Calculated properties

BiSb5Se3Te6 [Cm, no. 8], ultrathin sheet, 1L by LDA -> electron affinity (EA) 4.36 eV
ordered Sb2Se1.5Te0.25S1.25, ultrathin sheet by PBE -> electron affinity (EA) 4.55 eV
rock-salt ScN [Fm-3m], (110) surface, 12.8 Å film by PBE -> electron affinity (EA) 3.11 eV
(0001)-oriented CaMg2Sb2 surface [P-3m1, no. 164], film thickness 14.9 Å by HSE06@PBE -> electron affinity (EA) 2.37 eV
3R-MoSe2 [R3m], sheet, 4 layers by HSE06@PBE (remark: doubtful) -> electron affinity (EA) 3.59 eV
ordered BiSbSe0.5Te2.5 [Pm, no. 6], ultrathin sheet, thickness of 2 layers by r2SCAN+D3(BJ) (remark: doubtful) -> electron affinity (EA) 4.52 eV
(001)-oriented LiInO2 surface [I4_1/amd, no. 141], film thickness 9.3 Å by r²SCAN -> electron affinity (EA) 3.75 eV
InSe [R3m, no. 160], ultrathin sheet, thickness of 3 layers by HSE06+D3(BJ) -> electron affinity (EA) 4.36 eV; vs measured: InSe (layered, R3m): electron affinity = 4.45 eV (few layers)
Bi2InSbTe6 [Pm, no. 6], ultrathin sheet, thickness of 2 layers by r2SCAN+rVV10 (remark: doubtful) -> electron affinity (EA) 4.83 eV
rutile SnO2 [P42/mnm], (110) surface, 6.8 Å film by r²SCAN -> electron affinity (EA) 6.53 eV; vs measured: SnO2 (P42/mnm): electron affinity = 4.8 eV
WMoS2Se2 [Cm], sheet, 1 layer by HSE06@PBE -> electron affinity (EA) 3.36 eV
(100)-oriented Cs2NF surface [Imm2, no. 44], film thickness 7.4 Å by PBE -> electron affinity (EA) 3.33 eV
(010)-oriented Al2Se3 surface [Cc, no. 9], film thickness 10.0 Å by r²SCAN -> electron affinity (EA) 3.92 eV
(010)-oriented Ge2N2O surface [Cmc2_1, no. 36], film thickness 11.6 Å by HSE06@PBE -> electron affinity (EA) 4.44 eV
zinc-blende AlAs [F-43m], (110) surface, 14.1 Å film by MS2 -> electron affinity (EA) 4.51 eV; vs measured: AlAs (F-43m): electron affinity = 3.5 eV (300 K)
Hf2ZrS3Se3, sheet by PBEsol -> electron affinity (EA) 5.14 eV
InN, slab cut parallel to the (10-10) plane, approx. thickness 12 Å, Al instead of the outermost In by LDA -> electron affinity (EA) 5.04 eV
Ag2AlGaAs2I2 [C2], (100) surface, 9.2 Å film by HSE06@PBE -> electron affinity (EA) 4.08 eV
LaTaN2O [Fmmm], (110) surface, 11.2 Å film by HSEsol -> electron affinity (EA) 3.28 eV
(100)-oriented K3AuGe4 surface [Pmmn, no. 59], film thickness 6.6 Å by PBEsol -> electron affinity (EA) 2.07 eV
(11-20)-oriented ordered Ga0.2Al0.8P surface [R3m, no. 160], film thickness 5.8 Å by r²SCAN -> electron affinity (EA) 5.14 eV
(11-20)-oriented ordered AlP0.5Sb0.5 surface [R3m, no. 160], film thickness 10.3 Å by r2SCAN+D3(BJ) -> electron affinity (EA) 4.44 eV
As2Se3, ultrathin sheet by HSEsol -> electron affinity (EA) 3.55 eV
tungstenite (WS2) [P6_3/mmc, no. 194], ultrathin sheet, thickness of 3 layers by LDA -> electron affinity (EA) 4.28 eV; vs measured: WS2 (R3m): electron affinity = 3.62 eV (film, 1 layer, inverse photoemission with UPS)
GeSiO4 [P21/c], (001) surface, 7.0 Å film by PBEsol -> electron affinity (EA) 4.26 eV
Sn2Ge3SeTe4 [Cm], (010) surface, 4.2 Å film by r²SCAN (remark: doubtful: the k-mesh, or the interpolation on it, may be too coarse) -> electron affinity (EA) 3.87 eV
(100)-oriented BaZnPF surface [P4/nmm, no. 129], film thickness 8.3 Å by HSE06@PBE -> electron affinity (EA) 2.34 eV
(100)-oriented Ag2Se surface [P2_12_12_1, no. 19], film thickness 4.5 Å by LDA -> electron affinity (EA) 4.38 eV
(010)-oriented LaTaO4 surface [Cmc2_1, no. 36], film thickness 14.7 Å by PBEsol -> electron affinity (EA) 3.06 eV
lonsdaleite (C), (0001) face, H-capped slab of thickness 18.7 Å by PBE -> electron affinity (EA) 0.84 eV
(100)-oriented ordered In0.5Al0.5P surface [P-4m2, no. 115], film thickness 18.0 Å by HSE06@PBE -> electron affinity (EA) 3.97 eV
SnBiSbS4 [R3m, no. 160], ultrathin sheet, thickness of 2 layers by LDA (remark: doubtful) -> electron affinity (EA) 5.21 eV